orthorhombic BS (Fmm2, no. 42) / DD-RSH-CAM / theoretical Eg^dir 4.737 eV
cubic MgGa (Pm-3m, no. 221) / MS-PBEl / average volume per atom 19.0 Å³/atom [measured: MgGa (I41/a): volume = 19.16 Å³/atom (diffraction)]
trigonal Ti5S2Se6Te2 (P3m1, no. 156), +2% biaxial strain in the (0001) plane / r2SCAN+rVV10 / lowest optical phonon frequency at Γ (imaginary shown as negative) 15.81 1/cm
tetragonal SiS2 (P4_2/nmc, no. 137), on the lattice of GeS2 / HSE06+BSE / lowest direct exciton binding energy 0.405 eV